First-principles data

Compound & Space group & experiment & Theory & net magnetic moment μ [μB per atom] \\
\hline
La₃Ni₂O₇ & Cmcm & - & r2SCAN+U & 0.25 \\
Lu₆IrO₁₂ & R3̄ & - & DFT-r2SCAN & 0.00 \\
CoZrF6 & R-3m & - & r2SCAN+U & 0.00 \\
Ga2V3O8 & Cmce & - & DFT-r2SCAN & 0.00 \\
MnRuSe₂ & P4̄m2 & - & r2SCAN+rVV10 & 0.00 \\
Ni₃(BO₃)₂ & Pnnm & - & r2SCAN+U & 0.00 \\
Ta2VTe6 & C2/m & - & r2SCAN+rVV10 & 0.00 \\
ZrCrP & Pnma & - & DFT-r2SCAN & 0.00 \\
V5P3 & P63/mcm & - & DFT-r2SCAN & 0.01 \\
BaNi₂V₂O₈ & R3̄ & - & r2SCAN+U & 0.00 \\
NbRuRhCu & Pmmm & - & DFT-r2SCAN & 0.12 \\
Cu3Mo2O9 & Pnma & - & DFT-r2SCAN & 0.00 \\
RuIrO4 & I41md & - & DFT-r2SCAN & 0.00 \\
EuRh₃B & Pm3̄m & - & DFT-r2SCAN & 1.11 \\
rhombohedral BiFeO₃ & - & BiFeO3 (perovskite): saturation moment per atom 0.01 μB (in a saturating field, 5 K, weak ferromagnetism of canted antiferromagnet, epitaxial film, SQUID magnetometry) & r2SCAN+U & 0.00 \\
BaCoP₂O₇ & P1̄ & - & r2SCAN+U & 0.00 \\
ZnVO3 & C2/c & - & r2SCAN+U & 0.20 \\
NiAs-type FeSb & P63/mmc & - & DFT-r2SCAN & 0.00 \\
V₅Si & Cmmm & - & DFT-r2SCAN & 0.00 \\
UNi2B2C & I4/mmm & - & DFT-r2SCAN & 0.00 \\
LaMnC & P4/nmm & - & r2SCAN+rVV10 & 0.58 \\
double perovskite Ca₂CrSbO₆ & - & saturation moment per atom 0.236 μB (powder, 5 K, magnetometry) & r2SCAN+U & 0.30 \\
Sr₂Cr₃As₂O₂ & I4/mmm & - & DFT-r2SCAN & 0.00 \\
CaCe₂Br₆ & C2/m & - & r2SCAN+rVV10 & 0.44 \\
Rb₂Ni(H₂P₂O₇)₂·2H₂O & P1̄ & - & r2SCAN+U & 0.06 \\
CaCr(PO4)2 & C2/m & - & r2SCAN+U & 0.17 \\
AlRuO₄ & P2₁/c & - & DFT-r2SCAN & 0.00 \\
Mn₃Nb₆O₁₁ & P3̄m1 & - & r2SCAN+U & 0.00 \\
CuGeO3 & P21/c & - & DFT-r2SCAN & 0.00 \\
Cr₃CAs & Cmcm & - & DFT-r2SCAN & 0.60 \\
Ir₂O₅ & C2/c & - & DFT-r2SCAN & 0.00 \\
MnRh₂O₄ & Fd3̄m & - & r2SCAN+U & 0.00 \\